Within LDA, RbHS (space group P21/m) ((010) in-plane biaxial strain of -0.75%) is found to have a volume of 24 Å³ per atom. Within r2SCAN+rVV10, In5P3SO2 (space group Pmm2) is found to have a volume of 24 Å³ per atom. Within HSE06, InAl2NAs2 (space group Cm) (at a pressure of 4 GPa) is found to have a volume of 19 Å³ per atom. Within HSE06, Ti3Ni (space group P4/mmm) is found to have a volume of 15 Å³ per atom. Within PBEsol, Al6As5Sb (space group P3m1) (-1.5% biaxial strain in the (0001) plane) is found to have a volume of 23 Å³ per atom. Cs3RbAu2P2 (space group Pm) was studied in r2SCAN+SOC, where its volume equals 34 Å³ per atom. Within PET-OMat-S (machine-learned potential), Pd2PtAl3 (space group P4/mmm) is found to have a volume of 15 Å³ per atom. LaYH4 (space group P4/nmm) (2 + 2 superlattice) was studied in SevenNet-l3i5 (machine-learned potential), where its volume equals 13 Å³ per atom. Ti3TaGa2C2 (space group P3m1) was studied in HSE06, where its volume equals 14 Å³ per atom. Sb2Se2Te (space group R3m) was studied in r2SCAN+D3(BJ), where its volume equals 29 Å³ per atom. Experimentally, it has a volume of 28.79 Å³/atom (diffraction). Within PET-OMAD-S (machine-learned potential), Si4Ge3Sn (space group Cm) is found to have a volume of 23 Å³ per atom. WMo2Co2 (space group I4mm) was studied in SevenNet-l3i5 (machine-learned potential), where its volume equals 14 Å³ per atom.